Within optB86b-vdW, a Se substitutional on As (Se(As)) in Tl3AsS3 (R3m) (1 in 4) (remark: doubtful: it includes the strain energy of another functional's geometry) is found to have a substitutional energy of 1.47 eV. Within HSE06@PBE, the (11-20) alpha-NaFeO2-type KBiS2 surface (6.1 Å film) is found to have an IP of 4.60 eV. ordered In0.5Ga0.5Se (P1) was studied in HSE06 (remark: doubtful: it includes the strain energy of another functional's geometry), where its enthalpy of mixing ΔH_mix from the C2/m end members InSe and GaSe equals 22.48 meV per atom. Within PBEsol, PdNiSi2 (Pmn2_1) is found to have an average volume per atom of 13.3 Å^3/atom. A neutral S-site vacancy (V(S)) (site 1 of 3) in ordered ZnS0.5Se0.5 (P3m1) (48-atom cell, from the pure elements) was studied in PBEsol, where its defect formation energy equals 3.79 eV. Within HSE06@PBE, the (010) Ga3P2As surface (Imm2) (17.8 Å film) is found to have a computed E_g (direct) of 1.933 eV. Re2Mo2S5Se3 (Pm) was studied in PBE+D3(BJ), where its average volume per atom equals 17.9 Å^3/atom. the (010) HgPb2Sn surface (Cm) (3.4 Å film) was studied in PBEsol, where its average nearest-neighbor distance equals 2.997 Å, its z_max − z_min of the slab's atomic positions equals 1.869 Å and its shortest interatomic distance equals 2.879 Å. Within PBE, MnCoAs (P-62m) (remark: doubtful) is found to have a heat of formation of -0.27 eV/atom. Within PBEsol, AuMg (R-3m) is found to have an average volume per atom of 17.3 Å^3/atom. Experiment gives AuMg (Pm-3m) a volume of 17.48 Å³/atom (diffraction). Within PET-OMAD-S (machine-learned potential), the (11-20) CaTlScN2 surface (R3m) (6.8 Å film) is found to have a surface formation energy of 1.31 J m-2. Within LDA, neutral antisite Ru on the Te sublattice (Ru(Te)) in RuTe2 (Pa-3) (24-atom cell) is found to have a net spin magnetic moment per cell of 1.929 Bohr magnetons and a highest spin magnetic moment among all atomic sites of 0.978 Bohr magnetons. YScO3 (R3c) was studied in PBE (remark: doubtful), where its heat of formation equals -3.55 eV/atom. Hg2ZnTe3 (C2) was studied in PBEsol, where its cell parameter a equals 7.431 Å, its lattice parameter b equals 4.571 Å and its length of lattice vector c equals 10.05 Å. Within r²SCAN+D3(BJ), Br on a lattice site (Br(Se)) in trigonal Se (P3_121) (1 in 27) is found to have a substitutional energy of 0.68 eV. SrTiO3 (P4mm) was studied in SevenNet-0+D3(BJ) (machine-learned potential), where its average volume per atom equals 12.0 Å^3/atom. In experiments on SrTiO3 (Pm-3m), the volume is 11.91 Å³/atom (diffraction). Al substituting for Si in TaSiC2 (P63mc) (1 in 8) was studied in PBE, where its cell parameter a equals 3.237 Å, its length of lattice vector c equals 11.05 Å, its average distance from the impurity site to the 4 nearest atoms equals 2.041 Å and its volume change per atom equals 0.858 %. A (10-10) film of Pd (about 9 Å thick, with Ni for the outermost Pd) was studied in LDA, where its work function Φ equals 5.24 eV. the (100) ordered AlAs0.4Sb0.6 surface (I-4m2) (4.2 Å film) was studied in PBEsol, where its IP equals 5.11 eV. Within PBEsol, MnCoSn (P6_3/mmc) is found to have a cell parameter a of 4.299 Å, a length of lattice vector c of 5.249 Å, a mass per unit volume of 9.192 g/cm^3, an average nearest-neighbor distance of 2.530 Å and a shortest interatomic distance of 2.482 Å. In experiments on it, a = 4.248, c = 5.344 Å (Ni2In type, 80 K, X-ray powder diffraction) and the density is 9.17 g/cm³ (Ni2In type, 295 K, X-ray density, X-ray powder diffraction). A neutral In vacancy (4-fold site) in In2CS (R3m) (28-atom cell) was studied in PBE (remark: doubtful: the moment doesn't fit the electron count, so bands are partly filled on this k-mesh), where its net spin magnetic moment per cell equals 1.222 Bohr magnetons and its highest spin magnetic moment among all atomic sites equals 0.654 Bohr magnetons. Cl substituting for O (next to 2 Ta) in K2TaNbO6 (P4/mmm) (1 in 18) was studied in PBEsol (remark: doubtful), where its net spin magnetic moment per cell equals 0.115 Bohr magnetons and its highest spin magnetic moment among all atomic sites equals 0.031 Bohr magnetons. Within r²SCAN, the (010) PtPdSi2 surface (Pmn2_1) (5.5 Å film) is found to have an average nearest-neighbor distance of 2.396 Å, a z_max − z_min of the slab's atomic positions of 4.512 Å and a shortest interatomic distance of 2.368 Å. SiGeN2O (Cc) was studied in PBE, where its mass per unit volume equals 3.653 g/cm^3, its average nearest-neighbor distance equals 1.707 Å, its cell parameter a equals 9.212 Å, its lattice parameter b equals 5.681 Å, its length of lattice vector c equals 5.029 Å and its conventional unit cell angle β equals 90.70 degrees.